palmierite-type Pb3V2O8: calculated and measured properties

Volume
- calculated, r²SCAN+rVV10: 14.29 Å³/atom
- calculated, r²SCAN: 14.52 Å³/atom
- calculated, PBE: 15.06 Å³/atom
- calculated, r²SCAN+U: 14.53 Å³/atom
- calculated, HSE06: 14.62 Å³/atom
- experiment: 16.27 Å³/atom (diffraction)